Simulation summary

orthorhombic K2CdCl3F [Immm, No. 71] | r²SCAN+rVV10 | cell volume per atom 25 A^3/atom
orthorhombic Zr2TiIr3 [Immm, No. 71] | r²SCAN | cell volume per atom 17 A^3/atom
tetragonal Hf2InAl [P4/mmm, No. 123] | r²SCAN | cell volume per atom 20 A^3/atom
NaInTe2 [I4/mcm] | r²SCAN+rVV10 | cell volume per atom 31 A^3/atom [observed: volume 31.53 Å³/atom (diffraction)]
monoclinic Mg4Co5Te3O18 [C2/c, No. 15] | r²SCAN+U | cell volume per atom 11 A^3/atom
cubic Ta2MnCo [Fm-3m, No. 225] | r²SCAN | cell volume per atom 14 A^3/atom
orthorhombic AlHS [Pnnm, No. 58] | r²SCAN+rVV10 | cell volume per atom 17 A^3/atom
monoclinic KAgMn2Br6 [C2/c, No. 15] | r²SCAN+U+rVV10 | cell volume per atom 32 A^3/atom
orthorhombic Pr3Ni [Pnma, No. 62] | r²SCAN | cell volume per atom 30 A^3/atom
LaCuAl3 [I4mm] | r²SCAN | cell volume per atom 20 A^3/atom
tetragonal Mg3AgAu4 [P4/mmm, No. 123] | r²SCAN | cell volume per atom 17 A^3/atom
C18H8CuF4N2O4 [P-1] | r²SCAN+rVV10 | cell volume per atom 10 A^3/atom